Calculated properties

vacancy-ordered double perovskite K2TiCl6 in Fm-3m by DFT-PBEsol => volume 25.5 Å³/atom [experiment: volume = 26.08 Å³/atom (diffraction)]
Ba3LaBi2 in Immm by DFT-PBE => electronic density of states near the Fermi level (within about 0.2 eV) 0.959 states/eV per atom
ScB₂As₃ in P3̄m1, no. 164, in the unit cell of AlB₂As₃ by PBE+D3(BJ) => average nearest-neighbor distance 2.214 angstrom, avg. 1NN shell distance (Sc site) 2.663 angstrom
Ba3Nb2SnO9 in P4/mmm by DFT-PBE (remark: doubtful: it includes the strain energy of another functional's geometry) => formation energy per atom -2.54 eV atom⁻¹
FeNi2 in I4/mmm by DFT (LDA) => volume 10.2 Å³/atom
NbP in P-6m2 by PET-OMAD-S (machine-learned potential) (remark: without LO-TO splitting) => highest phonon wavenumber at q = 0 (without LO–TO splitting) 364 1/cm [experiment: NbP (I41md): highest zone-centre phonon = 391 cm⁻¹ (single crystal, Raman at room temperature)]
Zr₃Te₂S in R32, no. 155, ε_biax = -0.8% in the (0001) plane by BLYP => minimum optical phonon frequency ω_min at the Γ point (imaginary modes negative) 105.9 1/cm
ordered ZnMnAs₀.₅Sb₀.₅ in P4mm, no. 99 by PET-OMat-S (machine-learned potential) => volume 16.7 Å³/atom
FeZn3C4 in Immm, at 12 GPa by LAK => volume 9.6 Å³/atom
CdZn2O3 in P63mc by DFT-PBEsol => volume 13.1 Å³/atom
Ge₂N₂O in Cmc2₁, no. 36 by DFT-PBE => minimum optical phonon frequency ω_min at the Γ point (imaginary modes negative) 137.4 1/cm
HfNi2Si2 in I4/mmm, -2.4% biaxial strain in the (001) plane by PET-OMAD-S (machine-learned potential) => strain energy 9.312 meV per atom, average in-plane normal stress (+ tensile, − compressive) -4.903 GPa
Mn₃Fe₂Ni₅ in P4/mmm, no. 123, ε_biax = +1.5% in the (001) plane by PET-OMat-S (machine-learned potential) => volume 12.2 Å³/atom
Co6PtNi in P-6m2 by DFT-PBEsol => volume 11.0 Å³/atom
ScSr₂NbO₆ in P4/mmm, no. 123 by MACE-MPA-0 (machine-learned potential) => volume 13.8 Å³/atom
Pb₂TiSnO₆ in I4mm, no. 107, ε_biax = +1.6% in the (001) plane by DFT-r2SCAN => strain energy 5.185 meV per atom, average in-plane normal stress (+ tensile, − compressive) 4.191 GPa
WMoO6 in P21, -2.25% uniaxial strain along [010], other dimensions held by DFT-PBE => orientationally averaged effective hole mass (harmonic average) 1.684 m_0
Zr₃Mn₈Si in P3m1, no. 156, spin polarization neglected by DFT-PBEsol => calculated Eg 0.00 eV
zinc-blende molybdenum mononitride by DFT-PBE => electronic density of states near the Fermi level (within about 0.2 eV) 1.035 states/eV per atom, ⟨vF⟩ 3.858 10⁵ m/s
ordered Sn₀.₅Ge₀.₅ in Fmmm, no. 69 by MS2 => volume 22.6 Å³/atom
SnMoS2Se2 in P3m1, +1.6% biaxial strain in the (0001) plane by LDA (VWN) => electronic density of states near the Fermi level (within about 0.2 eV) 0.248 states/eV per atom
Mg₃Al₂N₄ in C2/c, no. 15, uniaxial strain ∥ [001]: -1.5% by PBE0 => calculated Eg 4.68 eV
3C-silicon carbide by DFT-HSE06 => calculated direct gap Eg,dir 5.744 eV [experiment: smallest direct gap = 6.0 eV (3C, 298 K)]
ThC12 in Fm-3m by AM05 => electronic density of states near the Fermi level (within about 0.4 eV) 0.253 states/eV per atom
GaSe, sheet, on the lattice of GaTe by DFT-PBE => E_vac − E_CBM 4.65 eV
LuBi₂O₄Cl in P4/mmm, no. 123, ε_biax = -1.5% in the (001) plane by PET-OMat-S+D3(BJ) (machine-learned potential) => strain energy 5.918 meV per atom, average in-plane normal stress (+ tensile, − compressive) -3.996 GPa
ferroelectric lithium tantalate in R3c, no. 161, ε_biax = +2.4% in the (112̄0) plane by DFT-PBEsol => electron band mass 0.79 m_0
SrAgOF in P4/nmm by PBE0@PBE => calculated direct gap Eg,dir 2.258 eV
body-centered cubic metallic lead by DFT-PBEsol => volume 30.0 Å³/atom [experiment: Pb (Fm-3m): volume = 30.32 Å³/atom (diffraction)]
rhombohedral aluminium carbide in R3̄m, no. 166, ε_biax = +1.6% in the (0001) plane, all other strains zero by PBE+D3 (remark: doubtful) => electron band mass 0.34 m_0
YScHf₂O₇ in C2, no. 5 by DFT-PBEsol => formation energy per atom -3.53 eV atom⁻¹
NaSbO₃ (sodium antimonate) in Pm3̄m, no. 221 by MACE-MPA-0 (machine-learned potential) => minimum optical phonon frequency ω_min at the Γ point (imaginary modes negative) 68.01 1/cm